| compound | symmetry | case | method | calculated energy band gap [eV] | experiment |
|---|---|---|---|---|---|
| ZnCdSe2 | Cmmm | - | LAK | 1.6 | ZnCdSe2 (alloy, F-43m): band gap 2.1 eV (experimental value quoted from Adachi's 2009 compilation) |
| Ag2B2SeTe3 | C2 | biaxial ε∥ = -1.5%, (001) plane | r2SCAN0 | 2.5 | - |